Computed values

- orthorhombic Co₂Pt₆Ni (space group Fmmm, No. 69): EAM (force field) (remark: without LO-TO splitting) ω_max(Γ) 236 cm^-1
- orthorhombic Mn₃B₄ (space group Immm, No. 71), biaxially strained by +2% in the (010) plane: PBEsol+DMFT calculated band gap Eg 0.00 eV; vs experiment: unstrained Mn3B4 (Immm): band gap = 0 eV (metallic, no gap)
- rhombohedral ZnHfO₃ (space group R3c, No. 161): HSE06 calculated min. direct gap 5.362 eV, hole conductivity effective mass (directional harmonic mean) 2.528 mₑ
- Be2Si2P3Bi (space group C2): r2SCAN speed of sound (shear waves, polycrystal) 3.895 km/s, Debye temperature from elastic wave velocities 481.3 K
- cubic Ir₇Ge (space group Fm-3m, No. 225): SevenNet-l3i5 (machine-learned potential) bulk modulus B0 336 GPa
- monoclinic In₃GaTeSe₂S (space group P2/m, No. 10), [100]–[010] shear strain: +1.5%: MACE-MPA-0+D3(BJ) (machine-learned potential) elastic strain energy 0.391 meV/atom, stress in shear 0.290 GPa
- hexagonal MoTiS₂Te₂ (space group P-6m2, No. 187): rev-vdW-DF2 calculated density 5.923 g/cm^3, average distance from each atom to its closest neighbor 2.594 angstrom, length of lattice vector a 3.435 angstrom, lattice parameter c 12.70 angstrom, avg. NN distance at the Ti site (6 neighbors) 2.471 angstrom
- trigonal Ac₂SeTeBr₂ (space group P-3m1, No. 164): HSE06 calculated min. direct gap 1.287 eV
- ZrGeO4 (space group Cmmm): SevenNet-0 (machine-learned potential) (remark: without LO-TO splitting) ω_max(Γ) 750 cm^-1; vs experiment: ZrGeO4 (I41/a): highest zone-centre phonon = 802 cm⁻¹ (powder, Raman spectroscopy)
- InSiO3 (space group P-31m): PET-OMAD-S (machine-learned potential) average volume per atom 13.5 Å³ per atom
- orthorhombic U₂TlSe₆ (space group Immm, No. 71), biaxially strained by +2.4% in the (001) plane: LDA (remark: doubtful: the k-mesh, or the interpolation on it, may be too coarse) magnetization M 0.39 μ_B/atom
- tetragonal Hf₄ZrBN₄ (space group I4/m, No. 87): PBEsol formation enthalpy -1.75 eV atom⁻¹
- orthorhombic IrNi₂Cu₂ (space group Imm2, No. 44): r2SCAN average volume per atom 11.8 Å³ per atom
- orthorhombic La₂Fe₂CoPtB₄ (space group C222, No. 21), uniaxial strain ∥ [001]: +1.5%: PBEsol density of states within about 0.2 eV of the Fermi energy 0.490 states/eV per atom, elastic strain energy 2.771 meV/atom, uniaxial tensile stress (negative in compression) 4.338 GPa
- FeSi2 (space group Fm-3m), +4.5% shear strain between [110] and [001]: r²SCAN-L calculated band gap Eg 0.00 eV; vs experiment: unstrained FeSi2 (Cmce): band gap = 0.87 eV (direct, optical absorption)
- Ti2ZrCo3 (space group P4/mmm): PBEsol+SOC density of states within about 0.2 eV of the Fermi energy 0.885 states/eV per atom
- MnRuSi2 (space group P21): PBEsol average volume per atom 12.0 Å³ per atom
- orthorhombic Ca₂Ga₆SiGe (space group Amm2, No. 38): HSE06 density of states within about 0.2 eV of the Fermi energy 0.202 states/eV per atom
- C6H3F3 (space group C2/c): SCAN+rVV10 (remark: doubtful: it includes the strain energy of another functional's geometry) formation enthalpy -0.53 eV atom⁻¹
- Ti6IrS2 (space group P-62m): HSE06 (remark: doubtful: it includes the strain energy of another functional's geometry) formation enthalpy -0.94 eV atom⁻¹
- monoclinic W₅Se₈ (space group C2/m, No. 12), same cell size and shape as W₅Te₈: PBEsol density of states within about 0.4 eV of the Fermi energy 0.630 states/eV per atom
- BeHg4Se3S2 (space group Imm2), at 4 GPa: r2SCAN maximum distance from S to its first-shell neighbors 2.518 angstrom, relative volume variation -5.859 %
- cubic Pb₂HfZrO₆ (space group Fm-3m, No. 225): PBEsol lowest ω_opt(Γ) (< 0 if imaginary) -178.3 cm^-1
- hexagonal Ca₃Ag₃SbP₂ (space group P-6, No. 174): PET-MAD-S 1.6 (machine-learned potential) single-crystal elastic constant C44 39.76 GPa, isotropic Poisson ratio (VRH) 0.252, vL (polycrystal) 4.544 km/s, speed of sound (shear waves, polycrystal) 2.617 km/s, Debye temperature from elastic wave velocities 311.0 K
- orthorhombic CsAuHgS₂ (space group Cmme, No. 67): PBEsol polycrystalline shear modulus in the Voigt-Reuss-Hill approximation 4.95 GPa, E_VRH 13.66 GPa, isotropic Poisson ratio (VRH) 0.379, vL (polycrystal) 1.907 km/s, speed of sound (shear waves, polycrystal) 0.841 km/s
- rhombohedral CuHfF₆ (space group R-3, No. 148): vdW-DF-cx density of states within about 0.2 eV of the Fermi energy 0.511 states/eV per atom, spin polarisation of the electronic states near the Fermi level -100 %, maximum atom-resolved spin moment 0.749 μ_B
- Pt3Cu4 (space group R3m), +3% biaxial strain in the (10-10) plane, other dimensions held: r2SCAN density of states within about 0.2 eV of the Fermi energy 0.492 states/eV per atom, elastic strain energy 30.77 meV/atom, mean in-plane stress σ∥ (positive = tensile) 11.52 GPa
- Fe2Co5Ni3 (space group P3m1), on the lattice of Ru2Co5Ni3: BEEF-vdW magnetization M 1.57 μ_B/atom
- V2SiGe (space group Fm-3m), at 12 GPa: PBEsol+SOC density of states within about 0.2 eV of the Fermi energy 1.061 states/eV per atom, mean carrier speed at the Fermi energy 3.186 10⁵ m/s
- W2Si3Ge (space group Amm2): r2SCAN formation enthalpy -0.18 eV atom⁻¹
- rhombohedral GaBiSe₂ (space group R-3m, No. 166): GAM (remark: doubtful: the gap is so narrow that the bands may be inverted) hole conductivity effective mass (directional harmonic mean) 0.119 mₑ
- tetragonal WAu₈ (space group I4/mmm, No. 139): MACE-MPA-0 (machine-learned potential) (remark: doubtful: it relaxed to a cell whose proportions differ from the given one's by over 8%) bulk modulus B0 142 GPa